DFT results

formula  space group  system  method  volume [Å³/atom]  experiment
zirconium sulfide (ZrS2)  Fd-3m, No. 227  -  GFN1-xTB (tight binding)  24.6  -
PbZnTe2  R-3m  -  DFT (r2SCAN)  28.8  -
LaNiAl intermetallic  P-62m, No. 189  (0001)-plane biaxial strain: +0.8%  DFT (PBEsol)  19.5  -
Pd2Cu3Au3 intermetallic  P2/m, No. 10  -  DFT (PBEsol)  14.5  -
palladium nickel tin antimonide (Pd7Ni2Sn2Sb)  P-3m1, No. 164  under 12 GPa  DFT (r2SCAN)  14.6  -
GaIn7P5Sb3  R3m, No. 160  -  r²SCAN+SOC  28.3  -
TaPd intermetallic  P4/nmm, No. 129  +2% strain applied along the [100] axis  DFT (r2SCAN)  16.5  -
lithium magnesium iodide (Li2MgI4)  Cmmm, No. 65  -  hybrid DFT (HSE06)  30.8  -
Cl  I4/mmm  -  vdW-DF2  25.3  Cl (Cmce): volume = 29.12 Å³/atom (160 K, diffraction)
AgBaAsO4  P-42c, No. 112  -  DFT (PBEsol)  20.7  -
lithium aluminum selenide (LiAlSe2)  I-42d, No. 122  -2.4% strain applied along the [100] axis  DFT-LDA  22.0  -
AlBrI2  P-1, No. 2  under 4 GPa  r²SCAN+D3(BJ)  31.1  -
HfTa3Si2Ge2  Pm  -  DFT (r2SCAN)  16.3  -
CaPdAuGa2 intermetallic  I-4m2, No. 119  under 2.5 GPa  DFT (r2SCAN)  19.1  -
BaSnBi2 intermetallic  Cmcm, No. 63  (100)-plane biaxial strain: +2%  DFT (PBEsol)  34.0  -
SnSi4C  Imm2  -3.6% biaxial strain in the (001) plane  DFT (PBEsol)  17.6  -
magnesium mercury sulfide (Mg2Hg3S5)  I-4m2, No. 119  -  DFT (PBEsol)  24.2  -
HgSn2SeTe2  I4/mmm, No. 139  -  hybrid DFT (HSE06)  29.7  -
C6H2F4  P2_1/c, No. 14  -  rVV10  10.9  volume = 11.81 Å³/atom (173 K, diffraction)
layered perovskite RuSr2O4  -  under 5 GPa  CHGNet 0.3.0 (machine-learned potential)  13.6  RuSr2O4 (I4/mmm) at ambient pressure: volume = 13.60 Å³/atom (diffraction)
SnHfSe2Te2  P3m1, No. 156  under 3 GPa  r²SCAN+D3(BJ)  26.4  -
vanadium antimonide (V3Sb)  Cmcm, No. 63  -  PET-OMAD-S (machine-learned potential)  14.8  V3Sb (Pm-3n): volume = 14.71 Å³/atom (diffraction)
CdAgAsS4  I-4, No. 82  -  PET-OMat-S+D3(BJ) (machine-learned potential)  24.4  -
nickel antimonide (Ni3Sb)  Pm-3m, No. 221  -  revTPSS  12.4  Ni3Sb (Pmmn): volume = 13.02 Å³/atom (diffraction)